First-principles data

[r²SCAN+rVV10 shifted to the HSE06 gap] orthorhombic RbCsSe3 (space group Cmc21, #36): refractive index at long wavelengths = 2.22, electronic permittivity = 4.92, refractive index at 589 nm = 2.61, birefringence at long wavelengths = 0.526, birefringence at 589 nm = 0.920, onset of direct absorption at 1 per μm = 1.83 eV
[r²SCAN] orthorhombic Pd2RhY3 (space group Cmmm, #65): absorption of a small sphere in water (400 to 700 nm) = 29 μm²/μm³, absorption of a small sphere in water (700 to 1350 nm) = 7.0 μm²/μm³
[r²SCAN] monoclinic In3Cu2Sr2 (space group C2/m, #12): states at the Fermi level per eV per atom of its element (Sr 4d) = 0.49, states at the Fermi level per eV per atom of its element (Cu 3d) = 0.097, states at the Fermi level per eV per atom of its element (In 5s) = 0.061, states at the Fermi level per eV per atom of its element (In 5p) = 0.45
[r²SCAN+rVV10] orthorhombic PdGe3Te4 (space group Imm2, #44): formation energy = -0.1 eV/atom
[HSE06] triclinic NiTe4O12 (space group P1, #1): calculated band gap = 1.3 eV
[r²SCAN] cubic Ga16Pd7Zr6 (space group Fm-3m, #225): electrons per atom (filled shells, Zr 4d) = 3.1, band centre from the Fermi level (filled shells, Zr 4d) = -2.04 eV, electrons per atom (filled shells, Pd 4d) = 9.2, band centre from the Fermi level (filled shells, Pd 4d) = -4.20 eV, electrons per atom (filled shells, Ga 4s) = 1.0, band centre from the Fermi level (filled shells, Ga 4s) = -7.14 eV
[r²SCAN] orthorhombic W3V4Ta (space group Pmmm, #47): unscreened plasma energy of free electrons = 6.67 eV, least unscreened plasma energy over polarisations = 5.90 eV, lowest plasmon = 16.27 eV, sunlight absorbed by an opaque piece = 36 %, daylight through a 10 nm film = 18 %, width of hyperbolic range = 0.00 eV
[r²SCAN] RbAu (space group Pm-3m): mean Bader basin volume (Rb) = 27.0 Å³, mean Bader basin volume (Au) = 41.8 Å³
[r²SCAN] tetragonal Zn4NiTi5 (space group P4/mmm, #123): log moment slope with log volume = 1.38, hydrostatic bulk modulus = 120 GPa
[r²SCAN+rVV10] monoclinic C7H5BrN2 (space group P21/c, #14): field gradient Vzz (Br) = 74.7 ×10²¹ V/m², field gradient's asymmetry (Br) = 0.08, quadrupole coupling size (Br) = 557 MHz, highest NQR line (Br) = 279 MHz
[r²SCAN+rVV10] triclinic C18H18Eu2N2O22 (space group P-1, #2): volume = 10 Å³/atom
[HSE06] monoclinic C13H14FNO7S (space group P21, #4): calculated least direct gap = 4.43 eV, calculated band gap with spin-orbit coupling = 4.36 eV
[r²SCAN+U+rVV10] cubic CsMnCl3 (cesium manganese chloride) (space group Pm-3m, #221): Neel temperature = 84 K, mean field temperature = 122 K, Curie Weiss temperature = -153 K, magnon bandwidth = 13 meV, fastest magnon speed = 5.6 km/s; vs experimental value: CsMnCl3 (R-3m): Néel temperature = 67 K; CsMnCl3 (trigonal, R-3m): Curie-Weiss temperature = -145 K
[r²SCAN] monoclinic MgCuLaSe3 (space group P21/m, #11): distance to the next valence band = 0.18 eV
[r²SCAN] ScCo2RhB (space group P4/mmm): states at the Fermi level per eV per atom of its element (Sc 3d) = 0.066, states at the Fermi level per eV per atom of its element (Co 3d) = 0.51, states at the Fermi level per eV per atom of its element (Rh 4d) = 0.29, states at the Fermi level per eV per atom of its element (B 2p) = 0.053
[r²SCAN+rVV10] orthorhombic MgHBr (space group Pbca, #61): hole density of states mass = 5.1 m_e, effective density of valence states at 300 K = 2.9e+20 per cm³, distance to the next valence band = 0.00 eV
[HSE06] orthorhombic CeCmBr6 (space group Amm2, #38): calculated band gap = 3.8 eV
[r²SCAN] tetragonal ZnSrSbH (space group P4/nmm, #129): reflectance (450 nm) = 49 %, reflectance (550 nm) = 40 %, reflectance (633 nm) = 35 %, reflectance (650 nm) = 35 %
[r²SCAN] tetragonal Sn4AuPd3Ba2 (space group P-4m2, #115): mean Bader basin volume (Ba) = 26.3 Å³, mean Bader basin volume (Pd) = 24.2 Å³, mean Bader basin volume (Au) = 26.3 Å³, mean Bader basin volume (Sn) = 24.3 Å³
[r²SCAN] monoclinic ReCu3Br2F6 (space group C2/m, #12): calculated band gap = 0.0 eV
[r²SCAN] cubic CuRuSc2 (space group Fm-3m, #225): calculated band gap = 0.0 eV
[r²SCAN+U shifted to the HSE06 gap] Ca3CoMnO6 (space group C2/c): refractive index at long wavelengths = 2.08, electronic permittivity = 4.34, refractive index at 589 nm = 2.15, birefringence at long wavelengths = 0.080, birefringence at 589 nm = 0.093, Abbe number = 21
[HSE06] monoclinic AlK3O3 (space group C2/m, #12): calculated least direct gap = 4.62 eV, calculated band gap with spin-orbit coupling = 4.60 eV
[r²SCAN] SrCa4O5 (space group C2/m): elastic constant (C11) = 208 GPa, elastic constant (C12) = 62.6 GPa, elastic constant (C13) = 61.2 GPa, elastic constant (C22) = 209 GPa, elastic constant (C23) = 58.6 GPa, elastic constant (C33) = 210 GPa
[r²SCAN] tondiite Cu3MgO6H6Cl2: volume = 10 Å³/atom; vs experimental value: Cu3MgO6H6Cl2 (P-3m1): volume = 10.88 Å³/atom (293 K, diffraction)
[r²SCAN+U+rVV10] trigonal VInKCl6 (space group P-31c, #163): mean electron effective mass = 1.30 m_e
[r²SCAN] tetragonal Pd6CaSb (space group P4/mmm, #123): formation energy = -0.5 eV/atom
[r²SCAN] monoclinic PuPb2O5 (space group C2/m, #12): effective density of valence states at 300 K = 2.8e+21 per cm³, distance to the next valence band of its spin = 0.49 eV
[r²SCAN+rVV10] IrPdBi6 (space group R-3): width of hyperbolic range = 0.00 eV, mean interband ε2 from 800 to 2500 nm = 71
[HSE06] monoclinic Al4Na3KSe6 (space group C2/m, #12): calculated least direct gap = 2.81 eV, calculated band gap with spin-orbit coupling = 2.64 eV
[r²SCAN+rVV10] monoclinic CrAgTl2S4 (space group C2/c, #15): electrons per atom (filled shells, Tl 6s) = 1.9, band centre from the Fermi level (filled shells, Tl 6s) = -4.54 eV, electrons per atom (filled shells, Tl 6p) = 1.0, electrons per atom (filled shells, Ag 4d) = 9.7, band centre from the Fermi level (filled shells, Ag 4d) = -4.08 eV, electrons per atom (filled shells, Cr 3d) = 4.9
[r²SCAN+rVV10] Au2SnBi (space group Pmmn): permittivity at 633 nm (ε1) = -21, permittivity at 633 nm (ε2) = 20